cesium scandium chloride (CsScCl4) (space group #137), +2% biaxial strain in the (001) plane by rev-vdW-DF2 (remark: doubtful) => average electron effective mass 4.33 m_e
wurtzite AlAs (space group P63mc) by revTPSS => V/N 23 Å³/atom; vs experimental value: AlAs (F-43m): volume = 22.67 Å³/atom (diffraction)
marcasite iron disulphide (space group #58), +2% biaxial strain in the (001) plane, other dimensions held by LDA (remark: doubtful) => direction-averaged optical dielectric constant 21.84, polarization-averaged long-wavelength refractive index 4.674; vs experimental value: unstrained FeS2 (Pa-3): electronic permittivity = 21.32 (infrared reflectivity oscillator fit), refractive index = 3.07
ordered In0.5Ga0.5N (space group #8), -1.5% uniaxial strain along [100] by GGA-PBE => calculated band gap 0.3 eV; vs experimental value: In0.5Ga0.5N (alloy, wurtzite, P63mc): band gap = 1.75 eV (film, 295 K, optical absorption)
titania (space group #227) by GGA-PBEsol => V/N 24 Å³/atom; vs experimental value: TiO2 (P42/mnm): volume = 10.41 Å³/atom (diffraction)
rock-salt germanium monoselenide by r²SCAN => V/N 22 Å³/atom; vs experimental value: GeSe (Pnma): volume = 22.91 Å³/atom (diffraction)
sinoite (disilicon dinitride oxide) by GGA-PBEsol (remark: doubtful: it includes the strain energy of another functional's geometry) => formation energy -1.7 eV per atom; vs experimental value: formation enthalpy = -888 kJ/mol (powder, 298.15 K, Knudsen-cell mass spectrometry)
TiPtS4 (space group P2/m) by PBE0 => calculated band gap 1.6 eV
CdZn3Se3Te (space group Cm), -2.4% uniaxial strain along [010] by GGA-PBEsol => V/N 25 Å³/atom
magnesium aluminum tin oxide (MgAl2SnO6) (space group #155), at 4 GPa by optB86b-vdW => average electron effective mass 0.34 m_e
indium thallium selenide (InTlSe2) (space group #140), +1.5% biaxial strain in the (001) plane by LDA => mean density of states in a window of roughly ±0.2 eV centred on EF 0.252 states/eV per atom, strain energy per atom 1.075 meV per atom, direction-averaged in-plane stress σip (positive for tension) 0.541 GPa
lanthanum scandium aluminum oxide (La2ScAlO6) (space group #123) by GGA-PBEsol (remark: doubtful: it includes the strain energy of another functional's geometry) => formation energy -3.4 eV per atom
silver gallium silicide (AgGaSi) (space group #216) by GGA-PBE => K0 69 GPa
ordered Cr2S1.5Se1.5 (space group #146), +1.6% uniaxial strain along [0001] by HSE => total magnetic moment per atom 0.0 Bohr magnetons per atom
zirconium nitride bromide, two-dimensional structure, +1% biaxial strain in its plane by HSE => calculated band gap 2.7 eV
B2NP (space group #25), at 0.5 GPa by LDA (remark: doubtful) => hole effective mass mh* harmonically averaged over directions 0.472 m_e
Na2MnO3 (space group C2/m) by GGA-PBEsol (remark: not the ground state) => largest on-site spin moment 2.491 μB
potassium indium selenide (KInSe2) (space group #122), +2% biaxial strain in the (001) plane by PET-OMat-S (machine-learned potential) => strain energy per atom 2.797 meV per atom, direction-averaged in-plane stress σip (positive for tension) 0.669 GPa
Cd4Zn2S3Se3 (space group #156) by PET-OMat-S (machine-learned potential) => K0 51 GPa
AgInOS (space group P3m1), at 1 GPa by GGA-PBE => a-axis lattice constant 3.754 Å, c-axis length 6.518 Å, density ρ 5.652 g/cm3, mean nearest-neighbor separation 2.327 Å, distance from oxygen to the closest atom in its first coordination shell 2.224 Å, first-shell O bond distance (max.) 2.426 Å
NiIBr, two-dimensional structure, +2% biaxial strain in its plane by GGA-PBEsol (remark: doubtful) => ionization potential 5.1 eV
ordered Hf0.25Ti0.75O2 (space group #71), +2.25% biaxial strain in the (001) plane by GFN1-xTB (tight binding) => hole effective mass mh* harmonically averaged over directions 0.816 m_e, strain energy per atom 10.59 meV per atom, direction-averaged in-plane stress σip (positive for tension) 7.331 GPa
cadmium lead selenide (Cd3PbSe4) (space group #38) by PET-OMat-S (machine-learned potential) => V/N 32 Å³/atom
ordered In0.25Ga0.75P (space group #160), +2.4% uniaxial strain along [1-100] by RPBE => average electron effective mass 0.09 m_e
bismuth trichloride, two-dimensional structure, on the lattice of YCl3 by GGA-PBE => lowest Γ-point phonon frequency excluding acoustic modes (imaginary reported as negative) 38.36 1/cm
manganese indium oxide (MnIn2O4) (space group #227) by GGA-PBEsol => a-axis lattice constant 8.991 Å, density ρ 6.371 g/cm3, mean nearest-neighbor separation 2.096 Å; vs experimental value: a = 9.007 Å (powder)
lead ruthenium tin oxide (PbRu2SnO6) (space group #123) by r²SCAN => spin polarization around the Fermi energy -44.89 %
TiMoS3Se (space group #156) by LDA (remark: doubtful: it includes the strain energy of another functional's geometry) => formation energy -1.1 eV per atom
intermetallic SrAl4 (space group #139), -0.8% biaxial strain in the (100) plane by PET-MAD-S 1.6 (machine-learned potential) => V/N 22 Å³/atom
wurtzite Si0.5Ge0.5 by Tersoff (force field) => shear modulus (VRH average) 56.95 GPa, VRH Young's modulus 140.1 GPa, total energy with respect to the Cm structure 0.95 meV per atom
intermetallic Zr3Cu (space group #221) by PET-OMat-S (machine-learned potential) => formation energy 0.0 eV per atom
ruthenium nickel silicide (RuNiSi2) (space group #4), -1% uniaxial strain along [010] by r²SCAN => strain energy per atom 0.909 meV per atom, uniaxial stress σ (positive in tension) -2.395 GPa